DFT results

r2SCAN+SOC run on Au₄W (space group R3̄m) finished: electronic density of states near the Fermi level (within about 0.2 eV) = 0.468 states/eV per atom
rVV10 run on TiReS3Se (space group R3m) finished: electronic density of states near the Fermi level (within about 0.2 eV) = 0.659 states/eV per atom, degree of spin polarisation around EF = 36.18 %, polycrystalline shear modulus in the Voigt-Reuss-Hill approximation = 22.92 GPa, modulus of elasticity (Hill average) = 60.01 GPa, second-order elastic constant C11 = 124.5 GPa, second-order elastic constant C12 = 79.26 GPa
AM05 run on AgRu (space group Pm-3m) finished: electronic density of states near the Fermi level (within about 0.2 eV) = 1.484 states/eV per atom, average Fermi velocity = 3.645 10⁵ m/s, structural energy difference relative to the P4/mmm form = 231.1 meV/atom
PBEsol run on Ga₃NiSr (space group I4mm) finished: electronic density of states near the Fermi level (within about 0.2 eV) = 0.504 states/eV per atom
r2SCAN run on TlPd₆Sb (space group P4/mmm) finished: electronic density of states near the Fermi level (within about 0.2 eV) = 0.347 states/eV per atom
SCAN run on Ni₃TiSiGe (space group P6̄m2) finished: electronic density of states near the Fermi level (within about 0.2 eV) = 0.657 states/eV per atom
OFR2 run on AlZn₄Zr₅ (space group P4/mmm) finished: electronic density of states near the Fermi level (within about 0.2 eV) = 0.646 states/eV per atom
r2SCAN run on CuRu₄ (space group I4/m) finished: electronic density of states near the Fermi level (within about 0.2 eV) = 1.219 states/eV per atom
MN12-L run on Mo₃NbCN₃ (space group P3m1), +2.4% biaxial strain parallel to (0001), zero out-of-plane strain finished: electronic density of states near the Fermi level (within about 0.2 eV) = 0.322 states/eV per atom
BLYP run on VCrB2 (space group Amm2) finished: electronic density of states near the Fermi level (within about 0.2 eV) = 0.561 states/eV per atom, average Fermi velocity = 3.455 10⁵ m/s
r2SCAN run on NiAu₄ (space group I4/mmm) finished: electronic density of states near the Fermi level (within about 0.2 eV) = 0.474 states/eV per atom
HISS run on HfCr3C2N2 (space group C2/m) finished: electronic density of states near the Fermi level (within about 0.2 eV) = 0.125 states/eV per atom
LDA run on GaAlPd₂Mg₆ (space group Pmm2), +1% strain applied along the [010] axis finished: electronic density of states near the Fermi level (within about 0.2 eV) = 0.359 states/eV per atom
HSE06 run on Ba2Cu4Sn3Bi (space group P-4m2), -2% biaxial strain in the (100) plane (remark: doubtful) finished: electronic density of states near the Fermi level (within about 0.2 eV) = 0.446 states/eV per atom
r2SCAN run on manganese(II) nitride (Mn₃N₂) (space group I4/mmm) (remark: not the ground state) finished: electronic density of states near the Fermi level (within about 0.2 eV) = 0.562 states/eV per atom, degree of spin polarisation around EF = 7.53 %, largest single-site spin moment (m_max) = 3.129 Bohr magnetons; vs lab value: ordered moment = 3.4 μB (for Mn, 11 K, neutron powder diffraction)
rMS-RPBEl run on Ti3VN4 (space group Cmmm), -2.25% biaxial strain in the (001) plane finished: electronic density of states near the Fermi level (within about 0.2 eV) = 0.457 states/eV per atom, energy difference ΔE with respect to the unstrained lattice = 19.41 meV/atom, direction-averaged in-plane stress σip (positive for tension) = -14.30 GPa
LDA run on Au₄Ni₄Zr (space group I4/mmm) finished: electronic density of states near the Fermi level (within about 0.2 eV) = 0.538 states/eV per atom
r2SCAN run on hcp copper (space group P6₃/mmc) finished: electronic density of states near the Fermi level (within about 0.2 eV) = 0.309 states/eV per atom, average Fermi velocity = 10.08 10⁵ m/s, polycrystalline shear modulus in the Voigt-Reuss-Hill approximation = 56.71 GPa, modulus of elasticity (Hill average) = 152.3 GPa, ΔE vs. FCC = 8.01 meV/atom, Poisson's ratio νH in the Hill approximation = 0.343; vs lab value: Cu (Fm-3m): shear modulus = 48.3 GPa (293 K, 99.9% purity), Young's modulus = 117 GPa (bulk material); Cu (fcc, Fm-3m): Poisson's ratio = 0.33 (polycrystal)
SCAN run on L12 Ru₃Nb, +1.2% strain applied along the [110] axis finished: electronic density of states near the Fermi level (within about 0.2 eV) = 1.088 states/eV per atom, average Fermi velocity = 4.808 10⁵ m/s
r2SCAN run on Al₃Ni₄Ti (space group I4/mmm), in the unit cell of TiNi₄In₃ finished: electronic density of states near the Fermi level (within about 0.2 eV) = 0.480 states/eV per atom
r2SCAN run on ZrHfN₂ (space group P6̄m2) finished: electronic density of states near the Fermi level (within about 0.2 eV) = 0.259 states/eV per atom
HSE06 run on Sr2Ag2CuO2Se2 (space group I4/mmm) finished: electronic density of states near the Fermi level (within about 0.2 eV) = 0.121 states/eV per atom
PBEsol run on Ni₃Ca₂ (space group P3̄m1), in the unit cell of Sr₂Ni₃ finished: electronic density of states near the Fermi level (within about 0.2 eV) = 0.945 states/eV per atom
PBEsol run on rutile tungsten dioxide (space group P4₂/mnm) finished: electronic density of states near the Fermi level (within about 0.2 eV) = 0.289 states/eV per atom
PBEsol run on VWCd₂N₄ (space group P6̄m2), in the unit cell of Cd₂WMoN₄ finished: electronic density of states near the Fermi level (within about 0.2 eV) = 0.323 states/eV per atom, degree of spin polarisation around EF = -54.28 %, largest single-site spin moment (m_max) = 0.493 Bohr magnetons
PBEsol run on Zr₃HfSb₂P₂ (space group P3m1), -1.5% equibiaxial strain in (101̄0) finished: electronic density of states near the Fermi level (within about 0.2 eV) = 0.231 states/eV per atom, energy difference ΔE with respect to the unstrained lattice = 6.140 meV/atom, direction-averaged in-plane stress σip (positive for tension) = -3.299 GPa
HSE06 run on Pd₇Fe (space group Fm3̄m), +2.25% biaxial strain parallel to (110), zero out-of-plane strain finished: electronic density of states near the Fermi level (within about 0.2 eV) = 0.482 states/eV per atom, degree of spin polarisation around EF = -63.36 %, largest single-site spin moment (m_max) = 3.856 Bohr magnetons
PBEsol run on Zn₂CuBa (space group Cmcm) (remark: doubtful: the average over energy may be far from the value at the Fermi level itself, and can even change the other way) finished: electronic density of states near the Fermi level (within about 0.2 eV) = 0.500 states/eV per atom
PBEsol+SOC run on NdCuIn3 (space group I4mm) finished: electronic density of states near the Fermi level (within about 0.2 eV) = 1.300 states/eV per atom, largest single-site spin moment (m_max) = 3.132 Bohr magnetons, maximum absolute m_orb over all atomic sites = 2.360 Bohr magnetons
LDA run on CuLi₇ (space group Fmmm), in the unit cell of Au₇Cu finished: electronic density of states near the Fermi level (within about 0.2 eV) = 0.446 states/eV per atom
r2SCAN+SOC run on MoW₂ (space group Cmcm), +2.4% biaxial strain parallel to (001), zero out-of-plane strain finished: electronic density of states near the Fermi level (within about 0.2 eV) = 0.430 states/eV per atom
r2SCAN+SOC run on GaMn₂Ti (space group Fm3̄m) (remark: doubtful) finished: electronic density of states near the Fermi level (within about 0.2 eV) = 0.694 states/eV per atom, largest single-site spin moment (m_max) = 3.248 Bohr magnetons, maximum absolute m_orb over all atomic sites = 0.014 Bohr magnetons